Simulation summary

PBEsol+D3(BJ) gives GeSi3O8 (space group Pmmm, orthorhombic) (remark: doubtful: it includes the strain energy of another functional's geometry) an energy relative to the Immm ordering of 8.004 meV/atom. MACE-MPA-0 (machine-learned potential) predicts that K2AlBZrO6 (space group R3m, rhombohedral) has an average volume per atom of 14.8 Å³/atom. PET-MAD-S 1.6 (machine-learned potential) predicts that fluorite-type nickel disilicide (at 8 GPa) has an average volume per atom of 12.4 Å³/atom. As measured, NiSi2 (Fm-3m) at ambient pressure has a volume of 13.17 Å³/atom (diffraction). r²SCAN gives a sheet of TaSSe (+1% biaxial strain in its plane) (remark: doubtful) a work function φ of 5.87 eV. PBEsol+D3(BJ) predicts that TlGaSeTe (space group P3m1) (remark: doubtful: it includes the strain energy of another functional's geometry) has a ΔHf of -0.16 eV atom⁻¹. PBE predicts that Ag2CuSn (space group Pm, monoclinic) has a ΔHf of 0.04 eV atom⁻¹. PBEsol predicts that Ga2SbAs (space group P3m1, trigonal) (remark: without LO-TO splitting) has a highest-frequency Γ mode without LO–TO splitting of 249 cm⁻¹. WC gives K2CoPtF6 (space group P4/mmm, tetragonal) a ΔHf of -1.91 eV atom⁻¹. PW91 gives hexagonal nickel monotelluride (-0.5% biaxial strain in the (0001) plane) (remark: without LO-TO splitting) a highest-frequency Γ mode without LO–TO splitting of 219 cm⁻¹. HSE06@PBE gives spinel tin(IV) nitride (space group Fd-3m, cubic) a calculated direct gap Eg,dir of 1.552 eV. When it is measured, the band gap is 1.6 eV (powder, soft X-ray absorption and emission spectroscopy). LDA gives an atomically thin sheet of hafnium(IV) selenide a calculated bandgap of 0.33 eV. rigid-ion Morse (force field) predicts that CaSrTi2O6 (space group Fm-3m, cubic) has a Voigt–Reuss–Hill shear modulus of 100.5 GPa, a VRH-averaged elastic modulus E of 252.7 GPa, a C11 of 271.0 GPa, a C12 of 124.1 GPa, a C44 of 124.0 GPa and a Poisson's ratio (Hill) of 0.257.